Simulation summary

Task: estimate the PET-OMAD-S+D3(BJ) (machine-learned potential) result for β-N4Sn3 (biaxially strained by -1% in the (0001) plane).
Answer: strain energy 2.154 meV/atom and average in-plane normal stress (+ tensile, − compressive) -2.116 GPa

Task: estimate the PBEsol result for La5Si3 (space group I4/mcm) (+1.2% shear strain between [100] and [001]).
Answer: mean density of states in a window of roughly ±0.4 eV centred on E_F 0.951 states/eV per atom, strain energy 0.363 meV/atom and shear stress 0.372 GPa

Task: estimate the PBEsol result for B8FeMn (space group P2/m).
Answer: mean density of states in a window of roughly ±0.2 eV centred on E_F 0.192 states/eV per atom, spin polarization around the Fermi energy -9.52 % and maximum local spin moment 0.530 μ_B

Task: estimate the PBE result for ordered Ge0.5Si0.5O2 (space group P-3m1) (under 2 GPa pressure).
Answer: a-axis length 5.447 Å and volumetric mass density 2.360 g/cm^3

Q: What does PBEsol give for LiMgH2 (space group P4/mmm) (on the lattice of LiZnH2)?
A: The lowest optical-branch frequency at the BZ center (negative for an imaginary mode) is -507.0 cm⁻¹.

Q: What does PBE+SOC give for L21 Au2InLu?
A: The mean density of states in a window of roughly ±0.2 eV centred on E_F is 0.386 states/eV per atom and the mean carrier speed at the Fermi energy is 8.775 10⁵ m/s.

Q: What does revPBE give for KLaHf2S6 (space group P4/mmm)?
A: The average volume per atom is 25.0 A^3/atom.

Q: What does PBEsol give for Nb2O5 (space group Pmm2) (+1.6% (010) biaxial strain, out-of-plane dimension fixed)?
A: The calculated minimum direct band gap is 2.067 eV.
Experiment gives unstrained Nb2O5 (orthorhombic T-phase, Pbam) a band gap of 3.42 eV (powder, UV-vis spectroscopy).

Task: estimate the PBE result for ClMn2P (space group P4mm) (remark: doubtful).
Answer: mean density of states in a window of roughly ±0.4 eV centred on E_F 0.356 states/eV per atom

Task: estimate the PBEsol result for ordered Sn0.75Ge0.25O2 (space group I-42m).
Answer: heat of formation -1.62 eV/atom

Task: estimate the PBE result for Ga2O5Si (space group Pnnm) (biaxially strained by -0.5% in the (010) plane).
Answer: average volume per atom 12.1 A^3/atom

Task: estimate the r²SCAN result for CuTa3 (space group Pm-3m).
Answer: heat of formation 0.17 eV/atom

Q: What does rSCAN give for Al2As3Ga2Sb (space group Pm) (remark: doubtful: it includes the strain energy of another functional's geometry)?
A: The heat of formation is -0.46 eV/atom.

Q: What does PBE+D3(BJ) give for AlCuTe2 (space group Amm2)?
A: The heat of formation is -0.05 eV/atom.

Q: What does PBEsol give for AuCu2Sn (space group Ama2)?
A: The a-axis length is 4.322 Å, the b-axis lattice constant is 10.16 Å, the lattice constant c is 5.709 Å, the volumetric mass density is 11.73 g/cm^3 and the average distance from each atom to its closest neighbor is 2.623 Å.

Task: estimate the PBE result for Ni.
Answer: net spin moment 0.62 Bohr magnetons per atom
When it is measured, the saturation moment per atom is 0.6 μB (bulk).